HfGeO4 in Cmcm was studied in PBE, where its density equals 6.46 g/cm³, its formation energy ΔEcp relative to the most competing phases equals 108 meV per atom and its cohesive energy (E_coh) equals 6.20 eV atom⁻¹. Os2LaB2 in Fddd, no. 70 was studied in PBE, where its calculated electronic band gap equals 0.00 eV. V4BeO5 in Cm, no. 8 was studied in r²SCAN, where its volume equals 9.5 Å³ per atom. In the lab, CsSH (Pm-3m) shows a formation enthalpy of -263 kJ/mol (298 K). CsSH in I4/m, no. 87 was studied in the RPA on formation and cohesion (on PBEsol's orbitals), where its E_f (RPA) equals -0.95 eV atom⁻¹ and its atomisation energy per atom within the random phase approximation (RPA) equals 2.85 eV atom⁻¹. Within r²SCAN, ordered CrW0.5Mo0.5O4 in C2, no. 5 is found to have a net magnetic moment μ of 0.00 Bohr magnetons per atom. Within r²SCAN, Mn3Sr2O8 in R-3m, no. 166 is found to have a calculated electronic band gap of 2.00 eV. Within PBE, AgFe2O6As in Fdd2, no. 43 is found to have a net magnetic moment μ of 0.00 Bohr magnetons per atom. Experiment gives FeCl2(H2O)2 (C2/m) a formation enthalpy of -953.1 kJ/mol, or -1.098 eV/atom (298 K). Within r²SCAN+U+rVV10, FeCl2·2H2O in Immm, no. 71 is found to have an E_f of -1.14 eV atom⁻¹. Experiment gives InYBa2Se5 (Cmc21) a band gap of 2.31 eV (powder, diffuse reflectance). InYBa2Se5 in Cmc2_1, no. 36 was studied in HSE06, where its calculated Eg^dir equals 2.04 eV. Within r²SCAN+U, CuFeO5S in C2/c, no. 15 is found to have an E_f of -1.37 eV atom⁻¹. Within PBE, Mn2Sc Laves phase is found to have a net magnetic moment μ of 0.00 Bohr magnetons per atom. Within r²SCAN+rVV10, SnCu2Br6 in R-3, no. 148 is found to have an E_f of -0.57 eV atom⁻¹.